Calculated properties

* strontium hexaferrite (SrFe12O19): r²SCAN+U spin moment per Fe atom 3.96 Bohr magnetons, spin moment per O atom 0.38 Bohr magnetons
* rhombohedral boron carbide: optB86b-vdW C33 518 GPa, C44 142 GPa, C66 190 GPa
* cerium monosilicide (CeSi) (Pnma, no. 62): vdW-DF-cx net spin moment 0.36 Bohr magnetons per atom; vs measured: saturation moment per atom 0.875 μB (orthorhombic FeB-type, single crystal)
* rock-salt ytterbium monosulfide: BEEF-vdW (remark: the same as its TO mode, since it is a metal in this method) longitudinal-optical (LO) phonon frequency at the Brillouin zone center 194 1/cm; vs measured: zone-centre LO phonon 276 cm⁻¹ (77 K, IR)
* cubic rubidium sulfide: optB86b-vdW cell parameter a 7.703 Å; vs measured: a = 7.65 Å
* B11Ba4FO20 (Cmc21, no. 36): PBE0 cell parameter a 18.885 Å, b 10.767 Å, lattice parameter c 8.668 Å; vs measured: a = 18.811, b = 10.715, c = 8.603 Å (296 K, diffraction, on the paper's own axes)
* ferroelectric lithium niobate: r2SCAN rigidity modulus μ of the isotropic aggregate 67.9 GPa, polycrystalline elastic modulus E 171 GPa, ν (polycrystalline) 0.259, C11 210 GPa, C12 63.9 GPa, C13 69.9 GPa; vs measured: shear modulus 68 GPa, Young's modulus 170 GPa, Poisson's ratio 0.25, C11 202 GPa (single crystal, 298 K), C12 53 GPa (single crystal, constant field), C13 68.11 GPa (296 K, ultrasonic velocities)
* cubic barium zirconate, structure relaxed at the r²SCAN level: DD-RSH-CAM with spin-orbit coupling calculated Eg 5.79 eV; vs measured: band gap 5.0 eV (perovskite, powder, optical spectroscopy)
* Na5Al3F14 (P4/mnc): PET-OMATPES (a learned potential that was trained on r²SCAN), at its own relaxed structure and not DFT's E_form -3.54 eV/atom; vs measured: formation enthalpy -7581.4 kJ/mol, or -3.5716 eV/atom (chiolite, single crystal, 298.15 K, solid-electrolyte emf)
* chromium (Cr) (Im-3m, no. 229): BEEF-vdW spin moment per Cr atom 1.41 Bohr magnetons; vs measured: ordered moment 0.4 μB (bcc, for Cr, approximate)
* AlB2-type hafnium diboride: PBEsol E_form -1.08 eV/atom; vs measured: formation enthalpy -329 kJ/mol (298 K)
* CsTe3TmZn (Cmcm, no. 63), at the r2SCAN+rVV10 geometry: DD-r²SCANH (remark: 4f levels left out) calculated Eg 2.56 eV